First-principles data

| Crystal | Space group | Case | Theory | Result | expt. |
|---|---|---|---|---|---|
| ZnSiSb2 | I-42d | +1% biaxial strain in the (100) plane | DD-RSH-CAM | theoretical smallest direct gap 1.124 eV | - |
| beta-Si3N4 | - | (0001) plane strained biaxially by +1.5% | r2SCAN | lowest optical phonon at the zone centre (negative if imaginary) 193.5 cm⁻¹; mean lattice thermal conductivity at 300 K 203.2 W/(m K); lattice thermal conductivity across the c axis at 300 K 145.2 W/(m K); lattice thermal conductivity along the c axis at 300 K 319.4 W/(m K); mean lattice thermal conductivity at 300 K with a single isotope of each element 213.9 W/(m K) | unstrained Si3N4 (P63/m): thermal conductivity = 29 W/(m K) (ceramic, hot-pressed sintered body), thermal conductivity = 69 W/(m K) (in the basal plane, 300 K); unstrained Si3N4 (β, P63/m): thermal conductivity = 180 W/(m K) (single crystal, along c, single grain within a sintered ceramic, thermoreflectance microscopy) |
| Ca2 Ni1 Rh3 | #166 | under uniaxial strain of +2% in the [1-100] direction, other dimensions fixed | PBEsol | density of states within about 0.2 eV of the Fermi level 0.920 states/eV per atom; energy relative to the unstrained cell 4.344 meV/atom; uniaxial stress, positive in tension 4.105 GPa | - |
| Cd3 Hg1 S2 Te2 | #156 | uniaxial strain ∥ [0001]: +1% | HSEsol | volume 29.3 Å³ per atom | - |
| Ge1 Si3 | #160 | (0001) plane strained biaxially by -1.6% | r2SCAN | theoretical smallest direct gap 1.674 eV | - |
| Be4 O3 S1 | #38 | (001) plane strained biaxially by +1% | r2SCAN | longest distance from Be to its first shell of neighbours 1.806 Å; strain normal to the (001) plane -0.534 % | - |
| Mn1 Te4 Ti1 | #164 | [11-20], [0001] shear strain component = +2.25% | rVV10 | net moment 0.46 μB per atom | - |
| Cl1 O6 Pt1 Rb1 | #149 | under uniaxial strain of +1% in the [0001] direction, other dimensions fixed | PBEsol | lowest optical phonon at the zone centre (negative if imaginary) 61.84 cm⁻¹; mean electronic relative permittivity 4.965; long-wavelength refractive index (mean over directions) 2.228; birefringence (extraordinary less ordinary index) -0.852 | - |